Simulation summary

DFT (PBEsol) run on Y2ZrO2 (space group #139) finished: elastic constant C33 = 68.28 GPa, elastic constant C44 = 24.29 GPa, isotropic Poisson ratio (VRH) = 0.271, longitudinal wave velocity of the polycrystalline aggregate = 4.649 km/s, transverse wave speed cT in a polycrystalline solid = 2.607 km/s, Debye characteristic temperature from elastic data = 312.1 K
r2SCAN meta-GGA run on Mn8Ge (space group #139) (remark: doubtful: it includes the strain energy of another functional's geometry) finished: enthalpy of formation = 0.43 eV per atom
DFT (PBEsol) run on YAgCuPb (space group #216) finished: incompressibility = 81 GPa
OFR2 run on LiMoPO (space group Pmma), -2.4% biaxial strain in the (100) plane finished: atomic volume = 13.6 Å^3/atom
rev-vdW-DF2 run on ordered Hf0.5Ti0.5S2 (space group #12) (remark: doubtful: the gap is so narrow that the bands may be inverted) finished: me* = 0.45 mₑ
r2SCAN meta-GGA run on BaNiSn2 (space group #63) finished: incompressibility = 58 GPa
HSE06+D3 run on C10H4F2O2S (space group Pnma), at 1.5 GPa finished: me* = 2.24 mₑ
PET-MAD-S 1.6 (machine-learned potential) run on Be2Cd3SSe4 (space group I-4m2) finished: incompressibility = 60 GPa
PET-OMat-S (machine-learned potential) run on Sc3CoAg2 (space group Cmmm), -1.2% biaxial strain in the (001) plane finished: energy difference ΔE with respect to the unstrained lattice = 1.594 meV/atom, mean biaxial stress (tension positive) = -1.154 GPa
DFT (PBEsol) run on ScInB2N4 (space group #123) (remark: without LO-TO splitting) finished: ω_max(Γ) = 747 cm^-1
PBE0 run on ScOI (space group P2/c), on the lattice of FeOI finished: calculated energy gap = 3.58 eV
PET-OMat-S (machine-learned potential) run on HgMn2GeO6 (space group R3) finished: incompressibility = 130 GPa
DFT-LDA run on BeZrIrAl (space group #215) (remark: doubtful: it includes the strain energy of another functional's geometry) finished: relative energy E_rel (reference: F-43m ordering) = 138.2 meV/atom
DFT (PBEsol) run on CaInVF6 (space group #149), ε_[0001] = -1%, uniaxial finished: atomic volume = 17.2 Å^3/atom
WC run on MgPb3Hg2Te6 (space group C2) (remark: doubtful: it includes the strain energy of another functional's geometry) finished: enthalpy of formation = -0.21 eV per atom
MACE-MPA-0 (machine-learned potential) run on MgZnO2 (space group I-42d), -0.75% biaxial strain in the (001) plane finished: atomic volume = 12.2 Å^3/atom
HSE06 hybrid DFT run on VRh (space group #51), constrained to the NbRh lattice finished: calculated energy gap = 0.00 eV
mBJ run on Cu2CdGeSe2Te2 (space group #5) finished: calculated energy gap = 0.54 eV
MACE-MPA-0 (machine-learned potential) run on TaPt2Ni (space group #139) finished: enthalpy of formation = -0.65 eV per atom
HSE06+D3 run on C8H16N2O8S2 (space group #2), ε_[001] = -1.5%, uniaxial finished: atomic volume = 9.0 Å^3/atom [experiment: unstrained C8H16N2O8S2 (P-1): volume = 9.32 Å³/atom (295 K, diffraction)]
rev-vdW-DF2 run on SnPtS2Te2 (space group #10), -2.4% biaxial strain parallel to (001) finished: calculated energy gap = 0.00 eV
SevenNet-0 (machine-learned potential) run on Fe2Ge4SeTe5 (space group #12) finished: atomic volume = 22.9 Å^3/atom
HLE17 run on Ca2TiO4 (space group #139) finished: median ħω of optical transitions = 6.809 eV
HSE06 hybrid DFT run on delafossite LaCuO2 (space group #166) finished: atomic volume = 18.1 Å^3/atom [experiment: volume = 18.10 Å³/atom (diffraction)]
DFT (PBEsol) run on Hf2Te (space group #12), +3% biaxial strain parallel to (001) finished: N(E) within ~0.4 eV of EF = 0.746 states/eV per atom, energy difference ΔE with respect to the unstrained lattice = 19.43 meV/atom, mean biaxial stress (tension positive) = 4.344 GPa
HSE06 hybrid DFT run on C13H11Br2N2Sb (space group #8) finished: atomic volume = 14.9 Å^3/atom [experiment: volume = 12.23 Å³/atom (120 K, diffraction)]
TPSS run on AgGaSe2O8 (space group #12) finished: calculated energy gap = 1.54 eV
r2SCAN meta-GGA run on Cs2RbFeF6 (space group #87), AFM, alternating (101) planes (remark: doubtful: it includes the strain energy of another functional's geometry) finished: ΔE relative to the FM-initialized calculation = 0.10 meV per Fe atom
BEEF-vdW run on MnPd2Ni6 (space group C2/m) finished: N(E) within ~0.2 eV of EF = 1.209 states/eV per atom, spin polarization around the Fermi energy = -62.67 %, largest on-site spin moment = 3.443 Bohr magnetons
EAM (force field) run on CoNi8 (space group #139) finished: incompressibility = 180 GPa
DFT (PBEsol) run on FrRb2VTe4 (space group #121) finished: atomic volume = 42.4 Å^3/atom
HSE06 hybrid DFT run on Sr3Fe2PbO9 (space group #164) finished: calculated energy gap = 0.00 eV